Simulation summary

## ilmenite-type cadmium metatitanate
WC results
calculated E_gap: 2.98 eV
measured: CdTiO3 (R-3): band gap 4.0 eV (film, 151.04 nm, UV-Vis transmission)

## half-Heusler lanthanum platinum bismuthide
LDA+U results
calculated E_gap: 0.00 eV